formula; space group; system; theory; remark; result; observed
Cu3AgLu4O12; Pm, No. 6; -; GGA-PBEsol; -; formation energy -2.0 eV/atom; -
IrBiTe; Pmn21, No. 31; -; r²SCAN; -; V/N 25 A^3/atom; -
Fe3Mn6Si3O16; C2, No. 5; -; r²SCAN; the magnetic order is undecided; "largest site-resolved magnetic moment 4.04 μB; spontaneous magnetization 0.00 T; energy advantage of parallel spin alignment over the best alternative arrangement -147 meV per magnetic atom"; -
Nb6Zr2C7; Fm-3m, No. 225; -; r²SCAN; -; total magnetic moment per atom 0.0 Bohr magnetons per atom; -
Co3Ni4Na3O14; R-3, No. 148; non-spin-polarized; r²SCAN+rVV10; -; formation energy -1.3 eV/atom; -
BiCeSe2F2; R-3m, No. 166; -; r²SCAN+rVV10; -; "mass density 6.43 g/cm^3; formation energy with respect to competing phases 54 meV per atom; atomization energy per atom 4.77 eV/atom"; -
CoNiSi; P-62m; -; GGA-PBE; -; formation energy -0.4 eV/atom; -
TiNa2S3; C2/m, No. 12; -; GGA-PBE; -; V/N 20 A^3/atom; -
ZnNaAs; P63/mmc, No. 194; -; HSE; -; calculated smallest valence-to-conduction band separation at the same k-point 1.34 eV; -
InPt2ScLu; P42/mnm, No. 136; -; r²SCAN; -; formation energy -1.2 eV/atom; -
Eu2SiO4; P-3m1, No. 164; -; r²SCAN+U, with Eu²⁺ and U = 5 eV; -; "position of the lowest unoccupied 4f level (r2SCAN+U) 12.2 eV; position of the highest occupied 4f level (r2SCAN+U) 2.7 eV"; -
CaCr2Se4; Fd-3m; -; r²SCAN; -; "largest site-resolved magnetic moment 3.03 μB; spontaneous magnetization 0.41 T; energy advantage of parallel spin alignment over the best alternative arrangement 29 meV per magnetic atom"; -
MnLa2O4; I4/mmm, No. 139; -; r²SCAN+rVV10; the magnetic order is undecided; total magnetic moment per atom 0.7 Bohr magnetons per atom; -
HgK4As2; R-3m, No. 166; -; r²SCAN+rVV10; -; V/N 37 A^3/atom; volume 37.93 Å³/atom (diffraction)
V2Mn2O7; C2/m, No. 12; -; r²SCAN; -; "largest site-resolved magnetic moment 3.81 μB; spontaneous magnetization 0.00 T; energy advantage of parallel spin alignment over the best alternative arrangement -41 meV per magnetic atom"; V2Mn2O7 (alpha, triclinic, P-1): ordered moment 5.19 μB (single crystal, for Mn, 4 K, single-crystal neutron diffraction refinement)
Ni6Mg4SiP; R-3m, No. 166; -; r²SCAN; -; V/N 13 A^3/atom; -